Calculated properties

Compound; Space group; Theory; Bulk modulus [GPa]; experimental value
Al14Co16SiB; Cm; DFT (PBEsol); 201; -
PtSnTe; Pca21; r2SCAN meta-GGA; 106; -
GaMo2B2; Pmmn; DFT (PBEsol); 257; -
Al6TiSc2; I41/amd; r2SCAN meta-GGA; 101; -
Sn2OsCoNb2; I-42d; r2SCAN meta-GGA; 160; -
Ca5Mg4N6; C2/m; r2SCAN meta-GGA; 96; -
KTlZn2(BO3)2; P-1; r2SCAN meta-GGA; 32; -
Mg2Pt2SnO10H4; R-3; r2SCAN meta-GGA; 48; -
NbCuRb2Te4; Fddd; r2SCAN+rVV10; 18; -
CaAu(BF4)F6; R-3; r2SCAN+rVV10; 17; -
Ta2InC; R-3m; r2SCAN meta-GGA; 180; -
Au7Ag4Pd; P3m1; r2SCAN meta-GGA; 137; -
Ir8Os4Ti8Ge3Si5; R3m; r2SCAN meta-GGA; 234; -
Li2BaCaAl2N4; P21/c; r2SCAN meta-GGA; 91; -
CaSc2S4; Pnma; r2SCAN meta-GGA; 77; -
Al4MgSc5; P4/mmm; r2SCAN meta-GGA; 74; -
Bi2Sr4O9; P21/c; r2SCAN meta-GGA; 106; -
La3Ge2; R-3; DFT (PBEsol); 48; -
alpha-yttrium sulfofluoride; -; r2SCAN meta-GGA; 114; -
MoTiTe2S2; R-3m; r2SCAN+rVV10; 41; -
CaYNi2Ga2; P4mm; r2SCAN meta-GGA; 67; -
Sn2Ni20VB6; Fm-3m; r2SCAN meta-GGA; 235; -
CrVO4-type indium orthophosphate; Cmcm; r2SCAN meta-GGA; 101; bulk modulus = 97 GPa (powder, synchrotron XRD in a diamond anvil cell)
TcZrN3; Cmcm; r2SCAN meta-GGA; 274; -
Nb15CrSr8O48; P1; r2SCAN meta-GGA; 117; -
Pt8Na; P-3m1; DFT (PBEsol); 241; -
SnHgAgLiS4; I-4; r2SCAN meta-GGA; 46; -
WTa14Ti2Si4B18; Cmmm; r2SCAN meta-GGA; 280; -
MoZnMgO5; C2/m; r2SCAN meta-GGA; 55; -
MgTi2ON2; I4/mmm; r2SCAN meta-GGA; 241; -
BiAsO4 (bismuth orthoarsenate); C2/c; r2SCAN+rVV10; 151; -
Ta2Sb; P4/nmm; r2SCAN+rVV10; 68; -